Hf2NbAg (space group P4/mmm)
functional: PBEsol
density of states within about 0.2 eV of the Fermi energy: 0.981 states/eV per atom
average vF: 3.722 10⁵ m/s
GH: 36.18 GPa
Young's modulus E in the Hill approximation: 99.21 GPa
single-crystal elastic constant C11: 158.2 GPa
single-crystal elastic constant C12: 139.3 GPa

Sc7In (space group Fm-3m)
functional: r²SCAN
density of states within about 0.2 eV of the Fermi energy: 1.119 states/eV per atom
GH: 32.99 GPa
Young's modulus E in the Hill approximation: 83.29 GPa
single-crystal elastic constant C11: 80.32 GPa
single-crystal elastic constant C12: 47.45 GPa
single-crystal elastic constant C44: 52.43 GPa

Ga2Al2N3P (space group P3m1), in the In2Al2N3P lattice
functional: r2SCAN+SOC
density of states within about 0.2 eV of the Fermi energy: 0.063 states/eV per atom

CrLi8 (space group I4/mmm), in the CrAu8 lattice
functional: HSEsol
density of states within about 0.2 eV of the Fermi energy: 0.267 states/eV per atom
spin polarisation near the Fermi level: -14.25 %
largest atomic spin magnetic moment: 4.419 Bohr magnetons

TiV2CN2 (space group P3m1)
functional: AM05
density of states within about 0.2 eV of the Fermi energy: 0.818 states/eV per atom
largest atomic spin magnetic moment: 0.018 Bohr magnetons

La3CAs (space group Pm-3m)
functional: MS1
density of states within about 0.2 eV of the Fermi energy: 0.689 states/eV per atom

ZnYAl4 (space group Immm)
functional: HSEsol+SOC
density of states within about 0.2 eV of the Fermi energy: 0.272 states/eV per atom

ZrNbSb (space group I4/mmm), -2% biaxial strain in the (100) plane
functional: r²SCAN
density of states within about 0.2 eV of the Fermi energy: 0.500 states/eV per atom
ΔE vs. the undeformed cell: 7.841 meV per atom
average in-plane normal stress (+ tensile, − compressive): -2.937 GPa

MnPd7 (space group Fm-3m), in the MnFe7 lattice
functional: r²SCAN
remark: doubtful: two programs disagree under PBEsol
density of states within about 0.2 eV of the Fermi energy: 0.915 states/eV per atom
spin polarisation near the Fermi level: -24.20 %
largest atomic spin magnetic moment: 4.106 Bohr magnetons

ZrInGa2 (space group I-4m2), on the lattice of ZrInAl2
functional: rev-vdW-DF2
density of states within about 0.2 eV of the Fermi energy: 0.315 states/eV per atom
average vF: 6.879 10⁵ m/s

A15 Zr3Sn (space group Pm-3n)
functional: LDA
density of states within about 0.2 eV of the Fermi energy: 1.364 states/eV per atom

Ti4ZnInO2 (space group P-6m2)
functional: HSE06
density of states within about 0.2 eV of the Fermi energy: 0.448 states/eV per atom
GH: 83.39 GPa
Young's modulus E in the Hill approximation: 211.9 GPa
single-crystal elastic constant C11: 259.1 GPa
single-crystal elastic constant C12: 93.78 GPa
single-crystal elastic constant C13: 104.2 GPa

Sr2Au (space group Pnnm)
functional: r2SCAN+D3(BJ)
density of states within about 0.2 eV of the Fermi energy: 0.591 states/eV per atom

Fe3Ge (space group Pm-3n)
functional: PBEsol+SOC
density of states within about 0.2 eV of the Fermi energy: 0.640 states/eV per atom
largest atomic spin magnetic moment: 2.402 Bohr magnetons
largest orbital moment magnitude on any atom: 0.061 Bohr magnetons
expt.: Fe3Ge (Pm-3m): ordered moment 2.2 μB (for Fe, magnetization and Mossbauer spectroscopy)

LaYSnSe (space group R3m)
functional: PBEsol
density of states within about 0.2 eV of the Fermi energy: 0.446 states/eV per atom
average vF: 3.626 10⁵ m/s
GH: 24.02 GPa
Young's modulus E in the Hill approximation: 63.85 GPa
single-crystal elastic constant C11: 84.55 GPa
single-crystal elastic constant C12: 45.60 GPa

VTiSiC3 (space group P3m1), at 6 gigapascals
functional: LDA
density of states within about 0.2 eV of the Fermi energy: 0.431 states/eV per atom